Crystal; Symmetry; Case; Theory; Result; expt.
Y3InO; Pm-3m; -; DFT (r2SCAN); V/N 21.7 Å3/atom; -
CaZn2As2; P-3m1; -2% biaxial strain in the (0001) plane; DFT (PBEsol); "direction-averaged hole mass m_h (harmonic mean) 0.150 m_e; elastic strain energy 8.691 meV atom⁻¹; mean in-plane stress (negative in compression) -3.410 GPa"; -
tetragonal MgPbC4N4S4; I-4; -; GW (G₀W₀@HSE06); calculated band gap 3.99 eV; -
sphalerite-type CdTe; -; -; DFT (r2SCAN); V/N 35.3 Å3/atom; volume = 34.01 Å³/atom (diffraction)